[DFT (r2SCAN)] Zn2InAl3O8 (Cm), -4.5% biaxial strain in the (010) plane, other dimensions held: calculated smallest direct gap = 3.063 eV
[HSE06@PBE] aluminum selenide (Al2Se3) (P-3m1), +1.6% uniaxial strain along [1-100]: calculated smallest direct gap = 1.812 eV [experiment: unstrained Al2Se3 (defect wurtzite, P63mc): band gap = 3.1 eV (300 K)]
[DFT (r2SCAN)] YAlO3 (R-3c), +2.25% biaxial strain in the (0001) plane: calculated smallest direct gap = 5.416 eV
[revPBE] Sc2AlN3 (Immm): calculated smallest direct gap = 1.673 eV
[DFT (PBEsol)] Zn3CdF8 (Pm-3m): calculated smallest direct gap = 3.007 eV
[DFT (PBE)] beta-silicon nitride, +1% biaxial strain in the (0001) plane: calculated smallest direct gap = 4.596 eV [experiment: unstrained Si3N4 (cubic spinel, Fd-3m): band gap = 4.8 eV (powder, soft X-ray absorption and emission spectroscopy)]
[PBE0@PBE] wurtzite-stannite silver zinc tin sulfide: calculated smallest direct gap = 2.199 eV
[DFT (PBE)] magnesium scandium selenide (MgSc2Se4), two-dimensional (2D) nanosheet: calculated smallest direct gap = 1.855 eV